Calculated properties

monoclinic MnCoAs2P2 (P2, No. 3), superlattice period 2 + 2 by PBEsol -> net magnetic moment μ 0.13 Bohr magnetons per atom
TiVO4 (Cmmm), 1 + 1 superlattice by r2SCAN -> net magnetic moment μ 0.17 Bohr magnetons per atom
iron dibromide, 2D slab by PBEsol -> net magnetic moment μ 1.33 Bohr magnetons per atom
hexagonal CoPd (P-6m2, No. 187), superlattice period 1 + 1 by r2SCAN -> net magnetic moment μ 1.16 Bohr magnetons per atom [expt.: CoPd (alloy, Fm-3m): saturation moment per atom = 1.165 μB (magnetic induction)]
monoclinic ordered MnSTe0.5Se0.5 (Pm, No. 6), superlattice period 1 + 1 by LDA (VWN) -> net magnetic moment μ 0.86 Bohr magnetons per atom
hexagonal manganese monoantimonide (P63/mmc, No. 194) by PBEsol -> net magnetic moment μ 1.42 Bohr magnetons per atom [expt.: saturation moment per atom = 1.75 μB (NiAs type, extrapolated to 0 K)]
trigonal gadolinium scandium oxide (P-3m1, No. 164), superlattice period 4 + 4 by PBE -> net magnetic moment μ 1.40 Bohr magnetons per atom
hexagonal Mn3Fe3Ge2 (P-6m2, No. 187) by PBEsol -> net magnetic moment μ 1.23 Bohr magnetons per atom
MnBi2Te4, 2D slab, 2L, θ = 180°, Te atop Te by PBE+rVV10L+U -> net magnetic moment μ 0.71 Bohr magnetons per atom
VSSe, 2D slab, 2L, θ = 180°, Se atop Se by LDA (VWN) -> net magnetic moment μ 0.00 Bohr magnetons per atom
trigonal CoCuAl (P3m1, No. 156) by PBEsol -> net magnetic moment μ 0.36 Bohr magnetons per atom
MnPtSe2 (Pmma) by PBE -> net magnetic moment μ 0.81 Bohr magnetons per atom
rutile vanadium(IV) oxide by LAK -> net magnetic moment μ 0.33 Bohr magnetons per atom
Fe2CoNiB4 (Pmm2), 1 + 1 superlattice by WC -> net magnetic moment μ 0.15 Bohr magnetons per atom
trigonal CoNiCu (P3m1, No. 156) by PBE -> net magnetic moment μ 0.71 Bohr magnetons per atom
trigonal FeNiSeTe (P3m1, No. 156), superlattice period 3 + 3 by RPBE -> net magnetic moment μ 0.57 Bohr magnetons per atom
L10 NiFe (P4/mmm) by LDA (VWN) -> net magnetic moment μ 1.59 Bohr magnetons per atom [expt.: Fe0.5Ni0.5 (alloy, Fm-3m): saturation moment per atom = 1.65 μB (magnetisation)]
tetragonal FeMoCo3Pt3 (P-4m2, No. 115), superlattice period 1 + 1 by PBE -> net magnetic moment μ 0.90 Bohr magnetons per atom
tetragonal MnCoPtNi (P4/mmm, No. 123) by PBEsol -> net magnetic moment μ 1.31 Bohr magnetons per atom
CrSe2, sheet, two layers, turned 180°, Se over Cr by LDA -> net magnetic moment μ 0.71 Bohr magnetons per atom
hexagonal manganese monoarsenide (P63/mmc, No. 194) by r2SCAN -> net magnetic moment μ 1.54 Bohr magnetons per atom [expt.: saturation moment per atom = 1.8 μB (polycrystal, 2 K, SQUID magnetometry)]
EuIn2Si2 (P4mm) by PBE -> net magnetic moment μ 1.37 Bohr magnetons per atom
trigonal CrFeCN (P3m1, No. 156), superlattice period 1 + 1 by r2SCAN -> net magnetic moment μ 1.06 Bohr magnetons per atom
tetragonal EuIn2SiGe (P4mm, No. 99), superlattice period 1 + 1 by PBEsol -> net magnetic moment μ 1.38 Bohr magnetons per atom